With GGA-PBEsol, we obtain for Pb3Zr2Te7 (I4/mmm) (remark: doubtful) a c of 25.82 Å.
When unstrained NbN (hexagonal) is measured, the density is 8.4 g/cm³. Calculations on niobium(III) nitride (I4<sub>1</sub>md) (+2% (100) biaxial strain) with GGA-PBE yield a c of 10.54 Å, a mass density of 7.860 g/cm3, an average nearest-neighbor distance ⟨d<sub>NN</sub>⟩ of 2.241 Å, a distance from nitrogen to the closest atom in its first coordination shell of 2.240 Å, a longest N bond length in the first coordination shell of 2.318 Å and a strain component in the direction normal to (100) of -0.756 %.
In the lab, V2O5 (Pmmn) shows c = 4.33 Å (12 K, X-ray powder diffraction, on the paper's own axes). Calculations on α-V2O5 (Pmmn) with GGA-PBEsol (remark: doubtful) yield a c of 4.265 Å.
Experimentally, unstrained Cu2ZnGeSe4 (kesterite, I-4) has a = 5.603, c = 11.045 Å. Experimentally, unstrained Cu2ZnGeSe4 (tetragonal) has a density of 5.52 g/cm³ (calculated from X-ray cell). Calculations on Cu2ZnGeSe4 (I-4) (-1.5% biaxial strain in the (100) plane) with DFT-LDA yield a c of 10.78 Å, a mass density of 5.899 g/cm3, an average nearest-neighbor distance ⟨d<sub>NN</sub>⟩ of 2.350 Å, a distance from germanium to the closest atom in its first coordination shell of 2.394 Å, a longest Ge bond length in the first coordination shell of 2.394 Å and a strain component in the direction normal to (100) of 1.844 %.
Calculations on NiCu5Al2 (R-3m) (-3% biaxial strain in the (11-20) plane) with GGA-PBEsol yield a c of 19.32 Å, a mass density of 7.862 g/cm3, an average nearest-neighbor distance ⟨d<sub>NN</sub>⟩ of 2.396 Å, a distance from nickel to the closest atom in its first coordination shell of 2.415 Å, a longest Ni bond length in the first coordination shell of 2.498 Å and a strain component in the direction normal to (11-20) of 2.091 %.
Calculations on LiAu<sub>2</sub>Sb<sub>2</sub> (I4/mmm) (under an applied pressure of 1.5 GPa) with GGA-PBE (remark: doubtful) yield a c of 12.24 Å.
With GGA-PBEsol, we obtain for Pt<sub>6</sub>AgZn (P4/mmm) (uniaxial strain ε = -0.5% along [100]) a c of 7.820 Å, a mass density of 18.73 g/cm3, an average nearest-neighbor distance ⟨d<sub>NN</sub>⟩ of 2.729 Å, a distance from platinum to the closest atom in its first coordination shell of 2.716 Å, a longest Pt bond length in the first coordination shell of 2.809 Å and an average transverse strain of 0.208 %.
With GGA-PBEsol, we obtain for PdCo<sub>4</sub> (I4/mmm) (remark: doubtful) a c of 17.26 Å.
With GGA-PBEsol, we obtain for RuCoRh (I4mm) (remark: doubtful) a c of 10.80 Å.
Calculations on Sr<sub>2</sub>HfSnO<sub>6</sub> (P4/m) (uniaxial strain ε = -0.8% along [100]) with GGA-PBE yield a c of 4.186 Å, a mass density of 6.827 g/cm3, an average nearest-neighbor distance ⟨d<sub>NN</sub>⟩ of 2.189 Å, a distance from tin to the closest atom in its first coordination shell of 2.063 Å, a longest Sn bond length in the first coordination shell of 2.093 Å and an average transverse strain of 0.200 %.
With GGA-PBE, we obtain for PtCoOSe (R3m) (-3.6% (10-10) biaxial strain) a c of 19.28 Å, a mass density of 10.45 g/cm3, an average nearest-neighbor distance ⟨d<sub>NN</sub>⟩ of 2.039 Å, a distance from oxygen to the closest atom in its first coordination shell of 1.960 Å, a longest O bond length in the first coordination shell of 2.064 Å and a strain component in the direction normal to (10-10) of 4.920 %.
With GGA-PBEsol, we obtain for Pb2LaTaO6 (C2/m) (remark: doubtful) a c of 6.188 Å.
With GGA-PBEsol, we obtain for LaCu2Si (R-3m) (remark: doubtful) a c of 15.07 Å.
With GGA-PBE, we obtain for PtNi<sub>3</sub>Al<sub>4</sub> (P4/mmm) (-1% (100) biaxial strain) a c of 2.916 Å, a mass density of 7.813 g/cm3, an average nearest-neighbor distance ⟨d<sub>NN</sub>⟩ of 2.513 Å, a distance from platinum to the closest atom in its first coordination shell of 2.619 Å, a longest Pt bond length in the first coordination shell of 2.992 Å and a strain component in the direction normal to (100) of 1.477 %.
With GGA-PBE, we obtain for CuAg<sub>7</sub>O<sub>4</sub> (R-3m) (-2% (10-10) biaxial strain) a c of 14.81 Å, a mass density of 6.907 g/cm3, an average nearest-neighbor distance ⟨d<sub>NN</sub>⟩ of 2.025 Å, a distance from silver to the closest atom in its first coordination shell of 2.061 Å, a longest Ag bond length in the first coordination shell of 2.141 Å and a strain component in the direction normal to (10-10) of 3.423 %.
Calculations on ScInO3 (R3c) (+0.5% biaxial strain in the (10-10) plane) with GGA-PBEsol yield a c of 14.49 Å, a mass density of 5.652 g/cm3, an average nearest-neighbor distance ⟨d<sub>NN</sub>⟩ of 2.073 Å, a distance from indium to the closest atom in its first coordination shell of 2.128 Å, a longest In bond length in the first coordination shell of 2.277 Å and a strain component in the direction normal to (10-10) of -0.460 %.